DFT results

Within PBEsol, the (110) surface of B2 MgLi (Pm-3m) (14.5 Å film) is found to have a work function Φ of 3.70 eV.
Within r2SCAN, the (110) surface plane of CN2Ti2Zr (I4mm) (8.7 Å thick layer) is found to have a work function Φ of 2.76 eV.
Within WC, the (010) surface plane of loellingite As2Fe (12.0 Å thick layer) is found to have a work function Φ of 4.98 eV.
Within PBE, the (001) surface plane of PdSe2 (palladium selenide) (Pa-3) (9.4 Å thick layer) is found to have a work function Φ of 4.85 eV. When PdSe2 (puckered pentagonal layered, Pbca) is measured, the work function is 4.88 eV (film, 20 layers, Kelvin probe force microscopy).
Within r2SCAN+rVV10, the (111) surface plane of Cu-Al compound CuAl3 (Pm-3m) (4.5 Å thick layer) is found to have a work function Φ of 4.36 eV.
The (110) surface plane of HfZrN2 (hafnium zirconium nitride) (P4/mmm) (9.1 Å thick layer) was studied in PBEsol, where its work function Φ equals 2.23 eV.
The (110) surface of B2 CoAl (Pm-3m) (10.1 Å film) was studied in PBEsol, where its work function Φ equals 4.94 eV.
A Co-on-Cr substitution in a sheet of Cl3Cr2F3 (dopant: Co, 25%) was studied in PBEsol (remark: doubtful), where its work function Φ equals 6.42 eV.
Within PBE, the (11-20) surface plane of KAgIn2Se2 (potassium silver indium selenide) (P-3m1) (6.1 Å thick layer) (remark: doubtful) is found to have a work function Φ of 4.30 eV.
The (110) surface plane of NbP (niobium phosphide) (I41md) (4.7 Å thick layer) was studied in PBEsol, where its work function Φ equals 4.76 eV.
A film, in (001) orientation, of K (thickness ≈ 8 Å) was studied in PBEsol, where its work function Φ equals 2.14 eV.
A film, in (001) orientation, of TiSi (titanium silicide) (thickness ≈ 10 Å) was studied in LDA, where its work function Φ equals 4.29 eV.
The (001) surface of TaAsP (P2/m) (12.0 Å film) was studied in PBE, where its work function Φ equals 3.85 eV.
The (100) surface of ZrPtGe2 (Pmn21) (8.2 Å film) was studied in MS2, where its work function Φ equals 4.16 eV.
Within PBE, the (101) surface plane of Rh-Cu compound Rh2Cu (I4/mcm) (9.1 Å thick layer) is found to have a work function Φ of 4.64 eV.
The (110) surface plane of tetrataenite (FeNi) (10.5 Å thick layer) was studied in LDA, where its work function Φ equals 4.98 eV.